{"formula": "Sc2Ni2N3Cl3", "sg": "P-6m2", "xc": "LDA", "calculated electronic band gap [eV]": 0.0}
{"formula": "ZrHf2O6", "sg": "P-3m1", "xc": "optB88-vdW", "average electron effective mass [m0]": 0.97}
{"formula": "ZrAg", "sg": "Pm-3m", "xc": "PBEsol", "heat of formation [eV atom⁻¹]": 0.0}
{"formula": "NbTi2Hf2N5", "sg": "I4mm", "xc": "PET-OMat-S (machine-learned potential)", "heat of formation [eV atom⁻¹]": -1.6}
{"formula": "Li2TaSbO6", "sg": "R3", "case": "+1.5% shear strain between [0001] and [11-20]", "xc": "PBEsol", "lowest q = 0 optical phonon frequency ν_opt (minus sign if imaginary) [cm^-1]": 167.7, "orientationally averaged electronic relative permittivity εr,∞": 4.636, "long-wavelength refractive index n∞ averaged over polarisation directions": 2.153}
{"formula": "Ruddlesden-Popper ZrBa2S4", "case": "+1% biaxial strain in the (001) plane", "xc": "LDA", "volume [Å3/atom]": 27}
{"formula": "Ga16Co7Ti6", "sg": "Fm-3m", "xc": "PBE", "total magnetic moment per atom [μB per atom]": 0.0}
{"formula": "CdAgMg2", "sg": "Fm-3m", "case": "-1% uniaxial strain along [111]", "xc": "PBEsol", "volume [Å3/atom]": 19}
{"formula": "In2SrAs2", "sg": "P6_3/mmc", "case": "-3.6% uniaxial strain along [11-20]", "xc": "HSE06", "calculated lowest direct band-gap energy E_dir [eV]": 0.454}
{"formula": "α-Ga4GeO8", "sg": "C2/m", "case": "+4.5% shear strain between [010] and [001]", "xc": "PBEsol", "calculated lowest direct band-gap energy E_dir [eV]": 2.259}
{"formula": "WZ InP", "case": "-1% biaxial strain in the (11-20) plane", "xc": "PBEsol", "calculated electronic band gap [eV]": 0.7, "experimental value": "InP (P63mc): band gap 1.42 eV (nanostructure, 300 K, photoluminescence)"}
{"formula": "SnAgLi2", "sg": "F-43m", "xc": "PBEsol", "volume [Å3/atom]": 17, "experimental value": "volume 17.58 Å³/atom (diffraction)"}
{"formula": "SnTiSr2O6", "sg": "Pmm2", "case": "at 5 GPa", "xc": "r2SCAN+D3(BJ)-ATM", "calculated electronic band gap [eV]": 2.6}
{"formula": "CaPbTi2O6", "sg": "Amm2", "xc": "PBE", "remark": "without LO-TO splitting", "highest-frequency Γ mode without LO–TO splitting [cm^-1]": 793}
{"formula": "NbIr3", "sg": "Pm-3m", "xc": "vdW-DF-cx", "density of states within about 0.2 eV of the Fermi energy [states/eV per atom]": 0.396, "Fermi-surface average of vF [10⁵ m/s]": 6.129, "Hill shear modulus [GPa]": 222.3, "VRH-averaged elastic modulus E [GPa]": 550.8, "single-crystal elastic constant C11 [GPa]": 567.7, "single-crystal elastic constant C12 [GPa]": 243.2}
{"formula": "GeSe2", "sg": "P6222", "xc": "r2SCAN", "density ρ [g/cc]": 3.678, "⟨dNN⟩ [Å]": 2.386, "unit cell dimension a [Å]": 6.941, "lattice parameter c [Å]": 7.484, "average of the 2 shortest interatomic distances from the Se site [Å]": 2.386, "experimental value": "GeSe2 (orthorhombic): density 4.345 g/cm³"}
{"formula": "NaLiNb2O6", "sg": "R3", "case": "+0.75% biaxial strain in the (11-20) plane", "xc": "PBEsol", "lattice parameter c [Å]": 13.90, "density ρ [g/cc]": 4.516, "⟨dNN⟩ [Å]": 1.955, "shortest Nb–neighbor distance in the first coordination shell [Å]": 1.878, "maximum first-shell Nb–neighbour separation r_max [Å]": 2.137, "ε⊥ (normal to the (11-20) plane) [%]": -0.477}
{"formula": "Zn3Cu3P4", "sg": "P-43m", "xc": "PBE", "density of states within about 0.2 eV of the Fermi energy [states/eV per atom]": 0.396}
{"formula": "CoGe2", "sg": "Cmce", "case": "-1% uniaxial strain along [010]", "xc": "PBEsol", "volume [Å3/atom]": 14}
{"formula": "In2GeSiO7", "sg": "Cm", "case": "+3.6% biaxial strain in the (001) plane", "xc": "GW (G₀W₀@PBE)", "calculated electronic band gap [eV]": 3.9}
{"formula": "Sn3Ga", "sg": "Fm-3m", "case": "at 6 GPa", "xc": "PBEsol", "remark": "doubtful", "density of states within about 0.2 eV of the Fermi energy [states/eV per atom]": 0.584, "Fermi-surface average of vF [10⁵ m/s]": 11.15}
{"formula": "CrCdF4", "sg": "I4/mcm", "xc": "LDA+U", "largest atomic spin magnetic moment [μ_B]": 3.769}
{"formula": "TiSiC2", "sg": "P63mc", "xc": "PBE", "remark": "doubtful", "reciprocal of the direction-averaged inverse hole effective mass [m0]": 1.636}
{"formula": "alpha-Tl", "xc": "PBE", "volume [Å3/atom]": 31, "experimental value": "volume 28.57 Å³/atom (297 K, diffraction)"}
{"formula": "vacancy-ordered double perovskite HfRb2I6", "xc": "PBE", "volume [Å3/atom]": 46}
{"formula": "InAgAu2", "sg": "Pmm2", "case": "+3.6% shear strain between [001] and [100]", "xc": "PBEsol", "⟨dNN⟩ [Å]": 2.842, "shortest Ag–neighbor distance in the first coordination shell [Å]": 2.839, "maximum first-shell Ag–neighbour separation r_max [Å]": 2.968}
{"formula": "Ca2SrCO", "sg": "P3m1", "xc": "PBEsol", "density ρ [g/cc]": 2.646, "⟨dNN⟩ [Å]": 2.402, "unit cell dimension a [Å]": 3.815, "lattice parameter c [Å]": 9.748, "mean first-shell distance ⟨R⟩ for the Ca site [Å]": 2.411}
{"formula": "Sn6S5Se", "sg": "P-3m1", "xc": "MACE-MPA-0 (machine-learned potential)", "volume [Å3/atom]": 26}
{"formula": "Th2N2Te", "sg": "I4/mmm", "xc": "r2SCAN", "remark": "without LO-TO splitting", "highest-frequency Γ mode without LO–TO splitting [cm^-1]": 537}
{"formula": "SnHfSi2O8", "sg": "Immm", "xc": "LAK", "reciprocal of the direction-averaged inverse hole effective mass [m0]": 1.577}
{"formula": "Ni2CoCu", "sg": "P-6m2", "xc": "PBE", "density of states within about 0.2 eV of the Fermi energy [states/eV per atom]": 1.143, "Fermi-surface average of vF [10⁵ m/s]": 2.908, "spin polarization near the Fermi level [%]": -69.67, "largest atomic spin magnetic moment [μ_B]": 1.744}
{"formula": "B1 RbBr", "case": "at 2 GPa", "xc": "PW91+SOC", "reciprocal of the direction-averaged inverse hole effective mass [m0]": 1.174}